First-principles data

compound & space group & case & expt. & functional & remark & result \\
\hline
strontium copper nickel arsenide SrCuNiAs$_2$ & I-4m2 & - & - & AM05 & - & density of states within about 0.2 eV of the Fermi energy 0.380 states/eV per atom \\
orthorhombic PdSi & - & (001) surface plane, 12.2 Å film & - & DFT-PBEsol & - & surface energy γ 1.81 J/m2 \\
CaCd2P2 & P-3m1 & (11-20) surface, 6.4 Å film & - & SevenNet-l3i5 (machine-learned potential) & - & surface energy γ 0.63 J/m2 \\
wurtzite HgSe & - & (11-20) surface plane, 10.9 Å film & bulk HgSe (F-43m): band gap = 0.0 eV (zero-gap material) & DFT (r2SCAN) & - & calculated band-gap energy 0.77 eV \\
CrBiS$_2$Br$_2$ & Pmm2 & - & - & rev-vdW-DF2 & - & atomic volume 26.7 Å³ per atom \\
rhodium germanide RhGe & Pnma & (100) surface plane, 5.7 Å film & - & optB88-vdW & doubtful & density of states within about 0.2 eV of the Fermi energy 0.647 states/eV per atom \\
indium gallium arsenide InGaAs$_2$ & P3m1 & neutral As self-interstitial, 36-atom cell & - & DFT (LDA) & doubtful & total magnetization of the cell 0.243 Bohr magnetons; largest single-site spin moment (m$_{max}$) 0.076 Bohr magnetons \\
ZnSiN$_2$ & R-3m & - & - & DFT-PBE & - & atomic volume 8.8 Å³ per atom \\
Sc2InY2N5 & Immm & (010) surface, 4.7 Å film & - & DFT-PBEsol & - & IP 3.62 eV \\
tungsten molybdenum selenide WMoSe$_4$ & C2/m & vanadium on the Mo site, 1 in 4 & - & hybrid DFT (HSE06) & doubtful & total magnetization of the cell 0.500 Bohr magnetons; largest single-site spin moment (m$_{max}$) 0.646 Bohr magnetons \\
copper indium telluride CuInTe$_2$ & P3m1 & (11-20) surface plane, 4.4 Å film & - & DFT-PBE & - & IP 4.91 eV \\
Ru$_3$Hf$_3$As$_2$P & P3 & - & - & DFT-PBE & - & density of states within about 0.4 eV of the Fermi energy 0.485 states/eV per atom \\
zircon-type YAsO4 & I41/amd & - & bulk modulus = 142 GPa (zircon, powder, 300 K, high-pressure XRD) & DFT (LDA) & - & compression modulus 148 GPa \\
hexagonal close-packed Zr & - & (10-11) surface plane, 4.9 Å film & Zr (α (hcp), P63/mmc): mean surface energy = 1.9 J/m² & DFT (r2SCAN) & doubtful: it includes the strain energy of another functional's geometry & surface energy γ 1.55 J/m2 \\
Ge$_3$Bi$_2$Te$_6$ & Cm & neutral vacancy on the Te sublattice (site 2 of 6), 33-atom cell & - & optB88-vdW & - & density of states within about 0.4 eV of the Fermi energy 0.355 states/eV per atom \\
Au-Cu compound AuCu$_2$ & P-3m1 & (11-20) surface plane, 4.1 Å film & - & EAM (force field) & - & surface energy γ 1.68 J/m2 \\
In2GaAlO6 & P-6m2 & Zr substituting for In, 1 in 6 & - & DFT-PBE & - & a 3.353 Å; c lattice constant 12.03 Å; average distance from the impurity site to the 6 nearest atoms 2.164 Å; ΔV/V (per-atom volumes) 0.874 % \\
Rh-Co compound RhCo & R-3m & - & - & DFT (LDA) & - & magnetic moment 0.82 μB per atom \\
anatase TiO$_2$ & I4$_1$/amd & neutral vacancy on the O sublattice, 30-atom cell & - & DFT (LDA) & - & total magnetization of the cell 0.000 Bohr magnetons; largest single-site spin moment (m$_{max}$) 0.000 Bohr magnetons \\
SnGe$_2$Se$_2$Te & P3m1 & (11-20) surface plane, 8.3 Å film & - & DFT-PBE & - & calculated smallest valence-to-conduction band gap at the same k-point 0.908 eV \\
zinc-blende GaAs & F-43m & N on the As site, 1 in 16 & undoped GaAs (sphalerite, F-43m): band gap = 1.43 eV (at Γ) & HSE06@PBE & - & calculated max. energy gap near E$_F$ 0.793 eV; calculated energy separation between the highest filled and lowest empty states 0.793 eV \\
matlockite (PbFCl) & - & (100) surface plane, 4.1 Å film & - & DFT-PBEsol & - & conduction band minimum below the vacuum level 3.29 eV \\
bcc Mo & - & (001) surface plane, 6.3 Å film & work function = 4.53 eV (bcc, single crystal, (001) face) & DFT-PBE & - & work function φ 3.85 eV \\
HfSTe & C2/m & sheet, 2 layers & - & PBE+D3(BJ) & - & work function φ 4.88 eV \\
In$_2$SeS & R3m & - & - & hybrid DFT (HSE06) & - & calculated smallest valence-to-conduction band gap at the same k-point 1.402 eV \\
scheelite-type ReAgO$_4$ & - & (001) surface plane, 8.7 Å film & - & DFT (r2SCAN) & - & conduction band minimum below the vacuum level 4.97 eV \\
beta-Si$_3$N$_4$ & - & neutral vacancy on the N sublattice (site 1 of 2), 28-atom cell & - & WC & - & calculated energy separation between the highest filled and lowest empty states 0.000 eV \\
titanium molybdenum telluride TiMoTe$_4$ & C2/m & - & - & rev-vdW-DF2 & - & a 28.07 Å; b lattice parameter 3.594 Å; c lattice constant 6.332 Å; mass density 6.978 g/cc; average nearest-neighbor distance ⟨d$_{NN}$⟩ 2.745 Å; interaxial angle β in the conventional cell 102.8 deg \\
Mn-Ni-Al compound MnNiAl & P6$_3$/mmc & (11-20) surface plane, 6.2 Å film & - & DFT-PBE & - & surface energy γ 1.88 J/m2 \\
diamond cubic Si & Fd-3m & (110) surface plane, 9.7 Å film, hydrogen-capped & - & DFT (r2SCAN) & - & conduction band minimum below the vacuum level 3.58 eV \\
Cd3ZnSeSTe2 & Cm & - & - & Stillinger-Weber (force field) & - & compression modulus 54 GPa \\
2H-WSSe & - & - & WSSe (P3m1): optical gap = 1.89 eV (film, 1 layer, 4 K, reflectance contrast and photoluminescence) & HSE06@PBE & - & calculated band-gap energy 1.23 eV \\